trigonal Ga5In3N8 in P3m1
functional: r2SCAN+SOC
hole effective mass m_h* harmonically averaged over directions: 0.456 m_e

rhombohedral Zr4CN3 in R-3m
functional: GGA-PBEsol
lattice constant a: 3.243 Å
lattice constant c: 31.77 Å
calculated density: 7.212 g/cm3
mean NN distance: 2.285 Å
shortest N nearest-neighbour distance: 2.279 Å
longest N bond length in the first coordination shell: 2.320 Å

galena (PbS), ε_[001] = +1.6%, uniaxial
functional: rev-vdW-DF2
hole effective mass m_h* harmonically averaged over directions: 0.140 m_e
measured: unstrained PbS (halite, Fm-3m): hole mass = 0.1 m_e (density-of-states)

GeSSe in P3m1
functional: PET-OMAD-S+D3(BJ) (machine-learned potential)
E_form: -0.3 eV atom⁻¹

monoclinic InAlSe3 in C2/m, ε_[100] = +1.5%, uniaxial
functional: SevenNet-0 (machine-learned potential)
strain-induced change in total energy: 0.432 meV/atom
applied uniaxial stress (σ > 0 for tension): 0.356 GPa

rhombohedral NiCdTi2O6 in R3
functional: r2SCANh
magnetization M: 0.2 μ_B/atom

AgC12 in P6/mmm
functional: GFN1-xTB (tight binding)
remark: without LO-TO splitting
highest optical phonon frequency at Γ: 1496 cm-1

cubic Pt2AuSn in Fm-3m
functional: SevenNet-l3i5 (machine-learned potential)
remark: without LO-TO splitting
highest optical phonon frequency at Γ: 124 cm-1

rhombohedral Ge9Si in R3m, ε_[11-20] = -1%, uniaxial
functional: Tersoff (force field)
strain-induced change in total energy: 1.036 meV/atom
applied uniaxial stress (σ > 0 for tension): -1.459 GPa

monoclinic AlNbO4 in P21
functional: GGA-PBE
average distance from the Al site to its 7 nearest neighbors: 2.081 Å

delta-MoN in P63mc, -0.5% uniaxial strain along [0001]
functional: GGA-PBE
strain averaged over the two transverse directions: 0.161 %

cubic Mg2SiO4 in Fd-3m
functional: AM05
remark: doubtful: it includes the strain energy of another functional's geometry
E_form: -2.7 eV atom⁻¹
measured: formation enthalpy = -2130 kJ/mol (298.15 K)

tetragonal SnO2 in P42/mnm, constrained to the WO2 lattice
functional: HSEsol
calculated E_gap: 3.4 eV
measured: unstrained SnO2 (rutile, P42/mnm): band gap = 3.7 eV

orthorhombic Sr2HfTiO6 in Pmm2, ε_[010] = +2%, uniaxial
functional: GGA-PBEsol
strain-induced change in total energy: 4.247 meV/atom
applied uniaxial stress (σ > 0 for tension): 5.399 GPa

monoclinic ZrSiN2O in Cc
functional: r²SCAN
conduction-band effective mass: 2.29 m_e

Al2W3 in C2/m, on the lattice of Ti2W3
functional: PW91
electronic density of states near the Fermi level (within about 0.2 eV): 0.402 states/eV per atom

orthorhombic Cu2NiSn in Amm2, ε_[100] = +0.75%, uniaxial
functional: GGA-PBEsol
electronic density of states near the Fermi level (within about 0.2 eV): 0.430 states/eV per atom
strain-induced change in total energy: 0.393 meV/atom
applied uniaxial stress (σ > 0 for tension): 1.307 GPa

rhombohedral HfTiSi2 in R-3m
functional: PET-OMAD-S (machine-learned potential)
E_form: -0.5 eV atom⁻¹

trigonal ScGe2SbSe5 in P3m1, (0001) biaxial strain, ε = -2.25%
functional: rev-vdW-DF2
remark: doubtful: the gap is so narrow that the bands may be inverted
conduction-band effective mass: 0.58 m_e

orthorhombic SrPbRu2O6 in Amm2, (001) biaxial strain, ε = +1.6%
functional: MACE-MPA-0 (machine-learned potential)
volume: 13 Å³/atom

RuCoSi2 in P21
functional: GGA-PBEsol
maximum spin magnetic moment on a single atom: 0.555 μ_B

tetragonal Sr2HfNbO6 in P4/mmm
functional: GGA-PBEsol
bulk modulus B: 179 GPa

orthorhombic CsNO in Amm2
functional: GGA-PBEsol
E_form: -0.3 eV atom⁻¹

monoclinic Al5In3P2N2Sb4 in Cm
functional: GGA-PBEsol
volume: 23 Å³/atom

trigonal Ge3Si5 in P3m1
functional: HSEsol
calculated E_gap: 0.9 eV

rhombohedral Si5C3Ge2 in R3m
functional: GGA-PBE
lattice constant a: 3.286 Å
lattice constant c: 44.53 Å
calculated density: 3.849 g/cm3
mean NN distance: 2.002 Å
shortest C nearest-neighbour distance: 1.898 Å
longest C bond length in the first coordination shell: 1.981 Å

rhombohedral Cr6PSb5 in R32, constrained to the Cr6PAs5 lattice
functional: GGA-PBEsol
mean NN distance: 2.331 Å
average distance from the Sb site to its 6 nearest neighbors: 2.532 Å

orthorhombic HfTi3O8 in Cmmm, (001) biaxial strain, ε = +1%
functional: SevenNet-l3i5 (machine-learned potential)
strain-induced change in total energy: 2.219 meV/atom
direction-averaged in-plane stress σ_ip (positive for tension): 3.131 GPa

orthorhombic Cs2PbO3 in Cmc21
functional: GGA-PBEsol
remark: without LO-TO splitting
highest optical phonon frequency at Γ: 566 cm-1

tetragonal InGaAl2N4 in P-4m2
functional: PW91
remark: doubtful: it includes the strain energy of another functional's geometry
E_form: -0.8 eV atom⁻¹

NaSr2SiI in P4mm, +1% uniaxial strain along [001]
functional: r²SCAN
strain-induced change in total energy: 0.165 meV/atom
applied uniaxial stress (σ > 0 for tension): 0.243 GPa

rhombohedral AuAg in R-3m, initial structure: R-3m
functional: GGA-PBE
electronic density of states near the Fermi level (within about 0.2 eV): 0.276 states/eV per atom
average electron speed at the Fermi level: 12.96 10⁵ m/s